Simulation summary

At the r²SCAN level, a neutral vacancy on the silver sublattice (V_Ag) in cubic Pt7Ag in Fm-3m (Pt-rich limit, 32-atom supercell) shows a defect formation enthalpy ΔHf of 0.29 eV.

According to PBEsol, a cubic VRu2Zn(110) slab in Fm-3m (t_film = 4.2 Å) has a work function φ of 4.84 eV.

At the LDA level, a hexagonal close-packed nickel(11-20) slab (t_film = 4.9 Å) shows a net spin moment of 0.68 μ_B/atom.

According to PET-OMat-S (machine-learned potential), orthorhombic Ti3Co3RuAl in C2221 has a volume of 13.3 Å³/atom.

At the HSE03 level, a monoclinic Mn2TiS4(010) slab in C2/m (t_film = 8.2 Å) shows a calculated energy gap of 0.00 eV.

At the HSE06 level, germanium at the antimony position (Ge_Sb) (site 1 of 3) in tetragonal ordered Ga0.8Al0.2Sb in I-4m2 (on 1 of 15 sublattice sites) shows a calculated max. energy gap near EF of 0.904 eV and a calculated energy gap between occupied and unoccupied states of 0.000 eV. Measurements on Ga0.8Al0.2Sb (alloy, F-43m) find a band gap of 0.94 eV (300 K, cast ingot, p-type 8.6e17 to 2.8e18 cm-3, optical).

According to HSE06, a tetragonal ordered Mg0.2Cd0.8O(110) slab in I4/mmm (t_film = 9.3 Å) has an average nearest-neighbor distance of 2.230 Å, a slab thickness between the outermost nuclei of 7.096 Å and a minimum atomic pair distance r_min of 2.069 Å.

According to SOGGA, a rhombohedral FeIr2Pd(11-20) slab in R3m (t_film = 8.1 Å) (remark: doubtful: it includes the strain energy of another functional's geometry) has a specific surface energy of 2.95 J m⁻².

According to PBEsol, neutral platinum on the boron site (Pt_B) in orthorhombic PtNi2B in Cmcm (24-atom cell, chemical potentials of the pure elements) has a defect formation enthalpy ΔHf of 3.99 eV.

At the r²SCAN level, the (110) surface of MoCo2Al in P4/mmm (5.7 Å film) shows an average nearest-neighbor distance of 2.446 Å, a slab thickness between the outermost nuclei of 4.176 Å and a minimum atomic pair distance r_min of 2.381 Å.

According to PBEsol, tetragonal CaPt3Si in I4mm has a volume of 17.5 Å³/atom.

At the PBEsol level, a rhombohedral AgAl6(11-20) slab in R-3m (t_film = 5.7 Å) shows a specific surface energy of 1.08 J m⁻².

According to LDA, the (111) surface of RhNi3 in Pm-3m (8.2 Å film) has a net spin moment of 0.65 μ_B/atom.

At the HSE06 level, a tetragonal Nb7Ru(100) slab in I4/mmm (t_film = 4.6 Å) shows a work function φ of 4.42 eV.

At the WC level, rhombohedral ZrTi6Ge4 in R-3m shows a density of states within about 0.4 eV of the Fermi energy of 0.976 states/eV per atom.

At the r2SCAN+rVV10+SOC level, a tetragonal Hf2RhZn(110) slab in P4/mmm (t_film = 7.0 Å) shows a density of states within about 0.2 eV of the Fermi energy of 0.665 states/eV per atom.

According to PBEsol, manganese at the sodium position (Mn_Na) in monoclinic NaLaNiWO6 in P21/m (on 1 of 4 sublattice sites) has a total spin magnetic moment of the cell of 12 μB and a maximum site-projected spin moment of 4.229 μB.

At the WC level, orthorhombic ordered GaP0.4As0.6 in Imm2 (remark: doubtful: it includes the strain energy of another functional's geometry) shows an E_f of -0.33 eV atom⁻¹.

At the TM level, a monoclinic Cr2Rh3Pt4(100) slab in C2/m (t_film = 8.1 Å) (remark: not the ground state; doubtful) shows a density of states within about 0.2 eV of the Fermi energy of 1.346 states/eV per atom, a spin polarization around the Fermi energy of 32.16 % and a maximum site-projected spin moment of 3.140 μB.

At the r2SCAN+D3(BJ) level, tellurium at the selenium position (Te_Se) (3-fold site) in monoclinic Se2Cl in C2/m (on 1 of 24 sublattice sites) shows a substitution energy E_sub of -0.25 eV.

At the r²SCAN level, neutral antimony on the iridium site (Sb_Ir) (site 3 of 3) in tetragonal Sr2Ir4SnSb3 in P-4m2 (30-atom cell, chemical potentials of the pure elements) shows a defect formation enthalpy ΔHf of 1.83 eV.

According to rVV10, a neutral S vacancy (site 5 of 5) in Hf2Sn2S5Se3 in P3m1 (48-atom cell) (remark: doubtful: the moment doesn't fit the electron count, so bands are partly filled on this k-mesh) has a total spin magnetic moment of the cell of 1.149 μB and a maximum site-projected spin moment of 0.128 μB.

According to HSE06, chromium at the vanadium position (Cr_V) in tetragonal zircon BVO (on 1 of 6 sublattice sites) has a calculated max. energy gap near EF of 2.066 eV, a calculated energy gap between occupied and unoccupied states of 2.066 eV, a total spin magnetic moment of the cell of 1 μB and a maximum site-projected spin moment of 0.835 μB.

At the PBEsol level, gallium at the zinc position (Ga_Zn) in cubic ordered Mg0.5Zn0.5Ni2 in F-43m (on 1 of 4 sublattice sites) shows a density of states within about 0.4 eV of the Fermi energy of 0.960 states/eV per atom.

According to PBEsol, tetragonal Pt4Ag5 in I4/mmm has a bulk elastic modulus of 176 GPa.

According to HSE12s, an orthorhombic Fe5Co6Si(001) slab in Immm (t_film = 17.7 Å) has a density of states within about 0.2 eV of the Fermi energy of 0.148 states/eV per atom, a spin polarization around the Fermi energy of 68.34 % and a maximum site-projected spin moment of 3.543 μB.

At the PBEsol level, Tl2ZnSnSe4 in I-42m shows a softest optical mode frequency at q = 0 (negative if unstable) of 21.21 1/cm.

At the PBEsol level, cubic BaSrPt in F-43m shows a volume of 34.3 Å³/atom.

At the HSE03 level, an orthorhombic BaCaSn(001) slab in Pnma (t_film = 9.6 Å) shows a calculated direct band gap of 0.515 eV.

According to WC, cadmium at the phosphorus position (Cd_P) in wurtzite-derived Mg2PN3 (doped with 12.5% cadmium) has a calculated max. energy gap near EF of 2.822 eV and a calculated energy gap between occupied and unoccupied states of 0.000 eV. When undoped Mg2PN3 (Cmc21) is measured, the band gap is 5.0 eV (powder, diffuse reflectance).

At the HSE06 level, rhombohedral YTiO3 in R3c shows an E_f of -3.39 eV atom⁻¹.

According to r²SCAN, triclinic BaAsP2 in P-1 has a volume of 26.1 Å³/atom.